{"formula": "orthorhombic Ba₂TaAs₃ (barium tantalum arsenide)", "sg": "Cmcm", "xc": "PBEsol", "mean density of states in a window of roughly ±0.4 eV centred on E_F [states/eV per atom]": 0.257}
{"formula": "orthorhombic BWO", "sg": "Aea2", "xc": "LDA", "remark": "doubtful: it includes the strain energy of another functional's geometry", "formation energy per atom [eV per atom]": -2.05, "experiment": "Bi2WO6 (Pca21): formation enthalpy -1441 kJ/mol (oxide-melt solution calorimetry)"}
{"formula": "(010)-oriented monoclinic ordered Sc₀.₂₅In₀.₂₅Ga₀.₅N surface", "sg": "C2/m", "case": "6.3 Å thick film", "xc": "HSE03", "E_vac − E_VBM [eV]": 4.73}
{"formula": "monoclinic MgZn₂O₃ (magnesium zinc oxide)", "sg": "Pm", "case": "mercury incorporated on the zinc sublattice (site 4 of 4), 1/16 substitution", "xc": "LDA", "calculated largest energy gap near the Fermi level [eV]": 1.053, "calculated gap between the highest occupied and lowest unoccupied levels [eV]": 1.053, "experiment": "MgZn2O3 (alloy, P63mc): band gap 3.99 eV (film, optical transmission)"}
{"formula": "monoclinic ordered PtSSe₀.₇₅Te₀.₂₅", "sg": "Pm", "case": "chlorine incorporated on the sulfur sublattice (site 3 of 4), 1/8 substitution", "xc": "LDA", "remark": "doubtful: it includes the strain energy of another functional's geometry", "substitution energy E_sub [eV]": 0.35}
{"formula": "MoNi2Si3", "sg": "R3m", "xc": "r2SCAN+SOC", "mean density of states in a window of roughly ±0.4 eV centred on E_F [states/eV per atom]": 0.454}
{"formula": "Ag4Tl4S6TeSe", "sg": "P1", "xc": "HSE06", "remark": "doubtful: it includes the strain energy of another functional's geometry", "excess enthalpy over a mechanical mixture of C2 Ag₂Tl₂S₃Se and C2 Ag₂Tl₂S₃Te [meV/atom]": 1.508}
{"formula": "(100)-oriented orthorhombic Ba-Zn-Al compound BaZn₂Al₅ surface", "sg": "Immm", "case": "10.6 Å thick film", "xc": "r2SCAN", "electron work function [eV]": 3.64}
{"formula": "monoclinic ordered Ba₀.₇₅Ca₀.₂₅Te", "sg": "P2/c", "case": "neutral barium monovacancy (site 2 of 3), 32 atoms/cell", "xc": "DD-r2SCANH", "calculated gap between the highest occupied and lowest unoccupied levels [eV]": 0.000}
{"formula": "(010)-oriented monoclinic Mg₆S₅Se surface", "sg": "C2/m", "case": "11.1 Å thick film", "xc": "WC", "electron affinity [eV]": 3.35}
{"formula": "tetragonal BaIr₂B₂ (barium iridium boride)", "sg": "I4/mmm", "case": "(101) facet, 11.1 Å thick film", "xc": "HSEsol", "remark": "doubtful: it includes the strain energy of another functional's geometry", "surface formation energy [J m-2]": 1.68}
{"formula": "monoclinic ordered LiMg₁.₅Cd₀.₅ScTe₄", "sg": "C2", "xc": "PET-OMat-S (machine-learned potential)", "volume [Å3/atom]": 34.5}
{"formula": "triclinic La₃Y₃PSb₅", "sg": "P1", "xc": "HSE06", "mean density of states in a window of roughly ±0.4 eV centred on E_F [states/eV per atom]": 0.102}
{"formula": "cubic Zr-Ir-Zn compound ZrIr₂Zn", "sg": "Fm3̄m", "case": "gold incorporated on the iridium sublattice, 1/16 substitution", "xc": "mBEEF", "remark": "doubtful: it includes the strain energy of another functional's geometry", "substitution energy E_sub [eV]": 0.93}
{"formula": "Ag2GaBS4", "sg": "C2", "xc": "PBEsol", "remark": "doubtful: it relaxed to a cell whose proportions differ from the given one's by over 8%", "effective mass of electrons [m_e]": 0.19}
{"formula": "monoclinic Ti-Pd-Cu compound Ti₄PdCu", "sg": "P2/m", "xc": "r2SCAN", "mean density of states in a window of roughly ±0.4 eV centred on E_F [states/eV per atom]": 0.667}
{"formula": "trigonal Ni-Cu-Al compound NiCuAl₃", "sg": "P3m1", "case": "neutral antisite copper on the aluminum sublattice (next to 6 Al, 3 Cu and 3 Ni), 30 atoms/cell", "xc": "r2SCAN", "mean density of states in a window of roughly ±0.4 eV centred on E_F [states/eV per atom]": 0.208}
{"formula": "trigonal SnW₃Se₈ (tin tungsten selenide)", "sg": "P3̄m1", "xc": "r2SCAN+rVV10", "formation energy per atom [eV per atom]": -0.24}
{"formula": "CdTe", "sg": "Pnma", "case": "(010) surface, 9.5 Å film", "xc": "PBEsol", "E_vac − E_VBM [eV]": 5.13, "experiment": "CdTe (F-43m): ionisation energy 5.9 eV (photoemission threshold)"}
{"formula": "monoclinic GeSiCSn", "sg": "Cm", "case": "aluminum incorporated on the germanium sublattice (site 1 of 3), 1/6 substitution", "xc": "HSE06", "mean density of states in a window of roughly ±0.4 eV centred on E_F [states/eV per atom]": 0.079}
{"formula": "tetragonal Pd₄Te (palladium telluride)", "sg": "P4̄2₁c", "case": "(001) facet, 11.5 Å thick film", "xc": "PBEsol", "electron work function [eV]": 4.75}
{"formula": "rhombohedral ordered Hg₀.₇₅Zn₀.₂₅Se₀.₂₅Te₀.₇₅", "sg": "R3m", "xc": "revPBE0", "calculated largest energy gap near the Fermi level [eV]": 0.674, "calculated gap between the highest occupied and lowest unoccupied levels [eV]": 0.674}
{"formula": "BaGa4", "sg": "I4/mmm", "case": "(100) surface, 9.1 Å film", "xc": "PBEsol", "surface formation energy [J m-2]": 0.81}
{"formula": "β-bismuth tantalate", "xc": "HSE06", "calculated largest energy gap near the Fermi level [eV]": 4.250, "calculated gap between the highest occupied and lowest unoccupied levels [eV]": 4.250, "experiment": "band gap 2.77 eV (powder, UV-visible diffuse reflectance)"}